The (0001) surface plane of Li2 N2 Th1 (space group P-3m1) was studied in DFT-r2SCAN, where its valence band maximum below the vacuum level equals 2.65 eV.

Within r2SCAN+rVV10, the (110) surface plane of zinc-blende ZnS is found to have a valence band maximum below the vacuum level of 6.32 eV. Measurements on it find an ionisation energy of 7.5 eV ((110) face, photoemission).

Within r2SCAN+rVV10, the (001) surface of Th2N2Te (space group I4/mmm) is found to have a valence band maximum below the vacuum level of 6.00 eV.

Within r2SCAN+rVV10, the (0001) surface plane of Cd2 F2 O1 (space group P-3m1) is found to have a valence band maximum below the vacuum level of 7.57 eV.

Within r2SCAN+rVV10, the (001) surface plane of B1 Bi1 O3 Ra3 (space group P-421m) is found to have a valence band maximum below the vacuum level of 3.18 eV.

The (011) surface plane of F1 Hf1 N1 (space group Fddd) was studied in DFT-r2SCAN, where its valence band maximum below the vacuum level equals 6.39 eV.

Within DFT-r2SCAN, the (110) surface of MgF2 (space group Pbcn) is found to have a valence band maximum below the vacuum level of 9.03 eV.

Within r2SCAN+rVV10, the (121) surface plane of Br4 Cs1 In3 (space group Pmmn) is found to have a valence band maximum below the vacuum level of 4.74 eV.

The (10-10) surface of LaHSe (space group P63/mmc) was studied in r2SCAN+rVV10, where its valence band maximum below the vacuum level equals 5.41 eV.

Within r2SCAN+rVV10, the (311) surface plane of Co1 Ir1 Na2 S4 (space group C2/m) (non-spin-polarized) is found to have a valence band maximum below the vacuum level of 4.30 eV.

Within r2SCAN+rVV10, the (001) surface plane of indium oxyiodide (space group Pmmn) is found to have a valence band maximum below the vacuum level of 6.06 eV.

Within r2SCAN+rVV10, the (101) surface of VS (space group Pmmn) is found to have a valence band maximum below the vacuum level of 3.79 eV.

The (100) surface plane of As2 Cs3 Sc1 (space group Ibam) was studied in r2SCAN+rVV10, where its valence band maximum below the vacuum level equals 1.59 eV.

Within r2SCAN+rVV10, the (001) surface of CdW2S7 (space group C2) is found to have a valence band maximum below the vacuum level of 6.65 eV.

The (101) surface plane of bismuth oxyselenide (space group I4/mmm) was studied in r2SCAN+rVV10, where its valence band maximum below the vacuum level equals 4.68 eV. As measured, Bi2O2Se (I4/mmm) has an ionisation energy of 5.1 eV (n-type, valence band level).

The (001) surface plane of K1 Mg1 P1 (space group P4/nmm) was studied in r2SCAN+rVV10, where its valence band maximum below the vacuum level equals 2.06 eV.

The (001) surface plane of Nd1 P3 Se1 Th1 (space group P21/m) was studied in DFT-r2SCAN (remark: 4f levels left out), where its valence band maximum below the vacuum level equals 5.44 eV.

The (001) surface of MgSeO3 (space group Pnma) was studied in DFT-r2SCAN, where its valence band maximum below the vacuum level equals 6.68 eV.

The (011) surface plane of lithium cyanide (space group Pnma) was studied in r2SCAN+rVV10, where its valence band maximum below the vacuum level equals 7.39 eV.

Within vdW-DF-cx, the (001) surface plane of Cl1 Te1 Y1 (space group Pmmn) is found to have a valence band maximum below the vacuum level of 5.36 eV.

Within r2SCAN+rVV10, the (010) surface of RaBeSe2 (space group C2/c) is found to have a valence band maximum below the vacuum level of 3.99 eV.